DFT results

| Compound | Symmetry | System | Functional | Remark | Result | experiment |
|---|---|---|---|---|---|---|
| W8Cr | I4/mmm | - | r²SCAN | - | elastic shear modulus 156 GPa; Young's modulus of elasticity 400 GPa | - |
| Bi3SbTe6 | R-3m | - | r2SCAN+rVV10 | - | E_exf 19.3 meV/Å^2 | - |
| TiPt7 | Fm-3m | - | r²SCAN | - | mass density 19.29 g/cm³; E_hull (compound itself excluded from the hull) 96 meV/atom; crystal binding energy relative to isolated atoms 5.99 eV atom⁻¹; total DOS at the Fermi energy 1.18 per eV per atom | - |
| CrB-type VB | - | face: (0 1 0) | r²SCAN | - | {010} Wulff area fraction 4 % | - |
| AgTe2 | C2/m | (111) surface | r2SCAN+rVV10 | - | surface energy γ 0.34 J/m^2 | - |
| Gd3ScTa12O36 | Cm | - | r²SCAN | the magnetic order is undecided | net magnetic moment μ 0.13 μ_B/atom | - |
| AgNbO3 | C2/m | - | DD-RSH-CAM with spin-orbit coupling | - | calculated difference between the lowest direct and fundamental band gaps (E_dir − Eg) in DD-RSH-CAM 0.02 eV | - |
| In7Te10 | R32 | Sb_Te | the study of a defect (r2SCAN+rVV10, against HSE06's band edges) | - | E_form (mid-gap Fermi level, growth conditions favoring the defect) 0.61 eV | - |
| alpha-Bi2Se3 | - | - | HSE06 | - | calculated energy gap 1.03 eV | band gap 0.28 eV (tetradymite type) |
| ordered Cu2Hg0.6Zn0.4SnS4 | C2 | (11-4) surface | r²SCAN | may be polar | surface energy γ 0.48 J/m^2 | - |
| ReIr | P-6m2 | - | r²SCAN | - | mass density 21.92 g/cm³; crystal binding energy relative to isolated atoms 7.54 eV atom⁻¹; total DOS at the Fermi energy 0.636 per eV per atom | - |
| FeGa15Si16O48 | P31m | - | r²SCAN | - | elastic shear modulus 77 GPa; Young's modulus of elasticity 199 GPa | - |
| Ba5Si8O21 | C2/c | K_Ba | r2SCAN, against HSE06's band edges | - | acceptor ionization energy 1.77 eV; deepest defect energy level (above the VBM or below the CBM, whichever is closer) 1.77 eV | - |
| CaNi2Zn3 | P6/mmm | - | r2SCAN+rVV10 | - | elongation of the equilibrium crystal shape 1.09; flatness of the minimum-surface-energy crystal shape 1; Wulff area fraction of the main facet family 31 %; weighted surface energy of the Wulff shape 1.552 J/m^2; E_f of a 5 nm nanoparticle -0.119 eV atom⁻¹; sphericity of the Wulff shape 0.97 | - |
| perite PbBiO2Cl | - | - | r2SCAN+rVV10 | - | CBM effective mass 0.34 m_0 | - |
| BaCuZn2 | Cmcm | - | r²SCAN | - | elastic shear modulus 19 GPa; Young's modulus of elasticity 49 GPa | - |
| chalcopyrite ZnSnAs2 | I-42d | (213) surface | r²SCAN | - | surface energy γ 0.78 J/m^2 | - |
| BaCu2In5 | Immm | - | r²SCAN | - | ΔHf -0.30 eV atom⁻¹ | - |
| Sc7Sb2Te2 | Imm2 | (010) surface | r2SCAN+rVV10 | - | surface energy γ 0.92 J/m^2 | - |
| rooseveltite (BiAsO4) | - | - | r²SCAN | - | V/N 13.5 A^3/atom | volume 13.35 Å³/atom (diffraction) |
| KPt4Ga4 | I422 | (210) surface | r²SCAN | - | surface energy γ 0.73 J/m^2 | - |
| Hf2O | P-31m | - | r2SCAN+rVV10 | - | ΔHf -1.95 eV atom⁻¹ | - |
| ordered Hg0.2Zn0.8Se0.8S0.2 | Imm2 | (100) surface | r²SCAN | - | surface energy γ 0.38 J/m^2 | - |
| Cs2LiTbCl6 | Fm-3m | - | HSE06 | 4f levels left out | calculated energy gap 6.37 eV | - |
| Ni6AlGe | P4/mmm | (111) surface | r²SCAN | - | surface energy γ 2.20 J/m^2 | - |
| GdTa3O9 | C2/c | - | HSE06 | - | calculated minimum direct band gap 5.85 eV; calculated energy gap including spin-orbit interaction 5.76 eV | - |
| ordered Hf0.75Zr0.25O2 | P-4m2 | (112) surface | r²SCAN | - | surface energy γ 1.40 J/m^2 | - |
| HfSe3 | P21/m | - | G₀W₀@r2SCAN (with r2SCAN's spin-orbit coupling added) | - | minimum vertical band gap from one-shot GW with spin-orbit coupling 1.51 eV; calculated difference between the direct and fundamental band gaps (G0W0+SOC) 0.41 eV | - |
| Ni(NO3)2·2H2O | P2_1/c | (100) surface | r2SCAN+U+rVV10 | - | ionization energy 7.47 eV | - |
| YCuTeS | P2_1/c | - | r2SCAN+rVV10 | - | V/N 21.4 A^3/atom | - |
| Ta11V4 | P42/mnm | (211) surface | r²SCAN | - | surface energy γ 2.87 J/m^2 | - |
| PtGe64 | R-3m | - | GGA-PBEsol | - | mass density 5.43 g/cm³; E_hull (compound itself excluded from the hull) 39 meV/atom; total DOS at the Fermi energy 0.03 per eV per atom | - |